| Compound | Symmetry | System | Functional | Remark | Result | observed |
|---|---|---|---|---|---|---|
| Hg3Te2Cl2 | I213 | - | MVS | - | calculated band gap 3.10 eV | band gap 3.0 eV |
| cubic ZnO | No. 216 | - | r2SCAN+rVV10 | - | calculated band gap 1.08 eV | band gap 3.27 eV (zinc blende) |
| ZrTiPt2Si2 | P-4m2 | - | MS1 | - | volume 17.8 Å³ per atom | - |
| cubic MgTe | No. 216 | - | TPSS | - | volume 34.4 Å³ per atom | MgTe (P63mc): volume 33.00 Å³/atom (diffraction) |
| cubic Tl2VF6 | No. 225 | uniaxially strained by +0.8% along [111] | PBEsol | doubtful: the average over energy may be far from the value at the Fermi level itself, and can even change the other way | density of states within about 0.2 eV of the Fermi level 0.871 states/eV per atom | - |
| tetragonal CaZn2WAs4 | No. 121 | - | MACE-MPA-0 (machine-learned potential) | - | formation energy -0.07 eV per atom | - |
| monoclinic Sr2HfZrO6 | No. 6 | - | PBEsol | - | electron effective mass 0.54 electron masses | - |
| tetragonal CuInTe2 | No. 122 | - | LDA | doubtful: the gap is so narrow that the bands may be crossed or inverted | calculated smallest direct gap 0.131 eV | band gap 0.96 eV (approximate) |